Simulation summary

HfMn₃Fe₃SiGe₅ in P2, #3 was studied in vdW-DF-cx, where its net magnetic moment μ equals 0.71 Bohr magnetons per atom. LiMn₄Fe₃O₁₂ in Im3̄, #204 was studied in r2SCAN, where its net magnetic moment μ equals 0.05 Bohr magnetons per atom. Ta₂Nb₅C₇ in C2/m, #12 (lattice fixed to that of Ta₂Nb₅N₇) was studied in PBE, where its D(E) averaged from about 0.4 eV below to about 0.4 eV above E_F equals 0.336 states/eV per atom. CuZrH6 in R-3m was studied in PBEsol, where its D(E) averaged from about 0.2 eV below to about 0.2 eV above E_F equals 0.157 states/eV per atom. FeCoPd in P3m1, #156 was studied in EAM (force field), where its bulk modulus B_0 equals 165 GPa. Pb₃SnSeTe₃ in P4/mmm, #123 (+1% uniaxial deformation along [110]) was studied in PBE, where its ΔE vs. the undeformed cell equals 1.078 meV per atom and its axial stress under uniaxial loading (tensile positive) equals 1.014 GPa. KScTi₂O₆ in P4/mmm, #123 was studied in PBE, where its lattice parameter a equals 3.879 Å, its lattice parameter c equals 7.685 Å, its mass density equals 3.960 g/cm3 and its mean nearest-neighbour distance equals 2.074 Å. Within MACE-MPA-0 (machine-learned potential), Sr₂HfRuO₆ in C2/m, #12 is found to have a Voigt–Reuss–Hill shear modulus of 53.54 GPa, an E_Hill of 144.2 GPa, a Poisson's ratio (Hill) of 0.347, a longitudinal sound speed in the polycrystalline material of 5.755 km s⁻¹, a transverse elastic wave velocity in the polycrystal of 2.787 km s⁻¹ and a Debye temperature from elastic constants of 393.9 K. Within rev-vdW-DF2, ordered W₀.₂₅Mo₀.₇₅O₃ in Pm, #6 (ε_biax = +1.5% in the (001) plane) is found to have a longest Mo bond length in the first coordination shell of 2.190 Å and an ε_⊥ (normal to the (001) plane) of -2.275 %. Within SevenNet-0 (machine-learned potential), hcp Ir (ε_biax = -3% in the (0001) plane) is found to have an atomic volume of 14.2 Å³ per atom. As measured, unstrained Ir (Fm-3m) has a volume of 14.15 Å³/atom (diffraction). PbRu2SnO6 in P4/mmm was studied in HSE06, where its computed energy band gap equals 0.00 eV. ordered W₀.₇₅Mo₀.₂₅S₂ in Pm, #6 was studied in LDA, where its D(E) averaged from about 0.4 eV below to about 0.4 eV above E_F equals 0.305 states/eV per atom.